{"compound": "BaAl4Se7", "space_group": "Pc", "system": "neutral Al vacancy (site 1 of 4), 24-atom cell", "method": "DFT (r2SCAN)", "calculated widest DOS gap near the Fermi level E_F [eV]": 1.226, "calculated occupied-unoccupied gap [eV]": 0.403}
{"compound": "AgCu2BiF8 (silver copper bismuth fluoride)", "space_group": "I-4, #82", "system": "neutral Ag antisite on the Cu site (site 2 of 2), 24-atom supercell", "method": "HSEsol", "remark": "doubtful", "calculated widest DOS gap near the Fermi level E_F [eV]": 2.025}
{"compound": "AgNCO", "space_group": "Cmcm", "lab value": "optical gap 4.0 eV (optical)", "method": "HSEsol", "calculated widest DOS gap near the Fermi level E_F [eV]": 3.112, "calculated occupied-unoccupied gap [eV]": 3.112}
{"compound": "ordered Ba0.75Ca0.25Se", "space_group": "P4/mmm, #123", "system": "neutral missing Se atom (next to 2 Ba and 4 Ca), 32-atom supercell", "method": "hybrid DFT (HSE06)", "calculated widest DOS gap near the Fermi level E_F [eV]": 2.202, "calculated occupied-unoccupied gap [eV]": 0.112}
{"compound": "Cs2ZnSi (cesium zinc silicide)", "space_group": "Cmcm, #63", "method": "rev-vdW-DF2", "calculated widest DOS gap near the Fermi level E_F [eV]": 0.573, "calculated occupied-unoccupied gap [eV]": 0.573}
{"compound": "WMo2S6", "system": "sheet", "method": "GAM", "calculated widest DOS gap near the Fermi level E_F [eV]": 1.652, "calculated occupied-unoccupied gap [eV]": 1.652}
{"compound": "MgGeP2O8", "space_group": "C2/m, #12", "system": "neutral missing Ge atom, 48-atom supercell", "method": "HISS", "remark": "doubtful: a hybrid seldom loses a moment, so this one has probably kept a false state from its start", "calculated widest DOS gap near the Fermi level E_F [eV]": 3.228, "calculated occupied-unoccupied gap [eV]": 0.400, "total magnetic moment per cell [μB]": 0.000, "maximum local spin moment [μB]": 0.689}
{"compound": "Ba2ZrTiN4", "space_group": "P4mm", "method": "PBE0", "calculated widest DOS gap near the Fermi level E_F [eV]": 2.616, "calculated occupied-unoccupied gap [eV]": 2.616}
{"compound": "Cd7S5Se2", "space_group": "I-4m2, #119", "method": "hybrid DFT (HSE06)", "calculated widest DOS gap near the Fermi level E_F [eV]": 1.818, "calculated occupied-unoccupied gap [eV]": 1.818}
{"compound": "LiAgGa2Se4 (lithium silver gallium selenide)", "space_group": "I-4, #82", "system": "Te-on-Se substitution, 1 in every 20 substituted", "lab value": "undoped Li0.5Ag0.5GaSe2 (alloy, I-42d): band gap 2.2 eV", "method": "HISS", "calculated widest DOS gap near the Fermi level E_F [eV]": 2.733, "calculated occupied-unoccupied gap [eV]": 2.733}
{"compound": "KHS", "space_group": "Pmc21", "system": "P substituting for S (site 2 of 2), 1 in 8", "method": "DFT (PBEsol)", "calculated widest DOS gap near the Fermi level E_F [eV]": 1.633, "calculated occupied-unoccupied gap [eV]": 0.352}
{"compound": "ordered Cd0.5Hg0.5C2N2S2", "space_group": "P1, #1", "system": "neutral interstitial C, 28-atom supercell", "lab value": "undoped Cd0.5Hg0.5C2N2S2 (I-4): band gap 3.27 eV", "method": "hybrid DFT (HSE06)", "remark": "doubtful", "calculated widest DOS gap near the Fermi level E_F [eV]": 1.775}